Within r²SCAN+SOC, HfGeO4 (hafnium germanate) in I4_1/a is found to have a mean atomic volume of 10.3 Å³ per atom. Experiment gives it a volume of 10.34 Å³/atom (diffraction).

Within PET-MAD-S 1.6 (machine-learned potential), Mo2CuNiAl8 in P4/mmm (-2.4% biaxial strain in the (100) plane) is found to have a mean atomic volume of 16.8 Å³ per atom.

Within PBE0, beta-zinc pyrovanadate is found to have a calculated minimum vertical band gap of 4.460 eV.

Within PBE, ordered GaP0.6As0.4 in R3m is found to have a lattice parameter a of 3.960 Å, a unit cell dimension c of 48.51 Å, a ρ of 4.471 g/cm3, an avg. NN distance r_NN of 2.407 Å, a shortest center-to-vertex distance in the Ga coordination polyhedron of 2.383 Å and a first-shell Ga bond distance (max.) of 2.484 Å.

Within PBE+U, BaVSi2O7 in Cmcm is found to have a lattice parameter a of 5.423 Å, a length of lattice vector b of 15.47 Å and a unit cell dimension c of 7.176 Å.

BiIn2GaO6 in R3 was studied in PBEsol, where its electron band mass equals 1.04 mₑ.

La2SSe2 in P-6m2 (biaxial ε_∥ = +2.4%, (10-10) plane) was studied in PET-MAD-S 1.6+D3(BJ) (machine-learned potential), where its lowest zone-centre optic mode frequency (negative when imaginary) equals -79.18 cm-1.

γ-trisilicon tetranitride was studied in vdW-DF-cx, where its shear modulus (VRH average) equals 247.9 GPa, its Hill-averaged Young's modulus equals 575.5 GPa, its elastic tensor component C11 equals 500.8 GPa, its elastic tensor component C12 equals 174.0 GPa and its elastic tensor component C44 equals 327.8 GPa. In the lab, Si3N4 (Fd-3m) shows a shear modulus of 247.5 GPa (cubic spinel (gamma), ceramic, Brillouin scattering) and a Young's modulus of 583.8 GPa (cubic spinel (gamma), ceramic, Brillouin scattering).